With r²SCAN, we obtain for substitutional Al on the Co site in monoclinic Mg2RuCoSb2 [C2/c] (site fraction 1/4) a spin polarisation of the electronic states near the Fermi level of 2.12 %.
With LDA, we obtain for a neutral Po self-interstitial in trigonal RbIrPoO6 [P312] (relative to the pure elements, supercell of 27 atoms) (remark: doubtful: it includes the strain energy of another functional's geometry) a formation enthalpy of 0.07 eV.
Calculations on tetragonal RbNaMg2P2 [P4mm] with PBEsol+D3 (remark: doubtful: it includes the strain energy of another functional's geometry) yield a ΔEf of -0.67 eV/atom.
With PET-OMAD-S (machine-learned potential), we obtain for the (010) surface of orthorhombic WMoGe4 [Cmmm] (slab thickness = 4.1 Å) a surface formation energy of 1.64 J/m².
Calculations on trigonal IrPd2Te6 [P-31m] with r²SCAN yield a lattice constant a of 6.997 angstrom, a length of lattice vector c of 5.326 angstrom, a density of 8.610 g/cm³, a nearest-neighbor distance averaged over all atoms of 2.671 angstrom and a closest atom–atom distance of 2.657 angstrom.
With PET-OMat-S (machine-learned potential), we obtain for substitutional Cr on the Nb site (5-fold site) in tetragonal Nb4N3 (site fraction 1/20) a ΔE_sub of 1.14 eV.
With HLE17, we obtain for an atomically thin sheet of triclinic C3NH5Br [P-1] (layer count 1) a calculated minimum vertical band gap of 4.074 eV.
In the lab, CuInSnS4 (alloy, Fd-3m) shows a band gap of 1.52 eV (UV-vis-NIR spectroscopy). With DD-r²SCANH, we obtain for orthorhombic CuInSnS4 [Imma] a calculated width of the largest electronic gap close to EF of 1.228 eV and a calculated ε(lowest unoccupied) − ε(highest occupied) of 1.228 eV.
With SOGGA, we obtain for a neutral Hg vacancy (site 4 of 4) in Hg2Zn2SeTe3 [Pm] (32-atom cell) a calculated ε(lowest unoccupied) − ε(highest occupied) of 0.000 eV.
With BLYP, we obtain for substitutional Pt on the Ni site in tetragonal SrVNiAs2 [I-4m2] (site fraction 1/5) a N(E) within ~0.4 eV of EF of 0.535 states/eV per atom, a spin polarisation of the electronic states near the Fermi level of 44.08 %, a net spin magnetisation per cell of 5.475 μ_B and a maximum site-projected spin moment of 1.404 μ_B.
Calculations on the (100) surface of KRh2P2 [I4/mmm] (3.9 Å film) with WC (remark: doubtful) yield an E_vac − EF of 4.32 eV.
With mBEEF, we obtain for the (0001) surface of hexagonal VRu3 [P63/mmc] (slab thickness = 4.2 Å) a calculated E_gap of 0.00 eV.
Calculations on substitutional Bi on the Pb site (next to 6 Te) in monoclinic Pb5STe4 [C2/m] (site fraction 1/15) with HSE (remark: doubtful: the cells may differ in a second way, such as a distortion that only some of them made, so their differences needn't come from the stated change) yield a calculated width of the largest electronic gap close to EF of 0.902 eV.
With GGA-PBEsol, we obtain for trigonal AgAl5 [P-3m1] a bulk modulus B0 of 89 GPa.
Calculations on the (001) surface of monoclinic Ca2SiO4 [C2/c] (slab thickness = 5.9 Å) with GGA-PBEsol yield a surface formation energy of 0.68 J/m².
Calculations on the (001) surface of Hf2CrN3 [I4/mmm] (6.6 Å film) with HSEsol yield a maximum site-projected spin moment of 3.057 μ_B.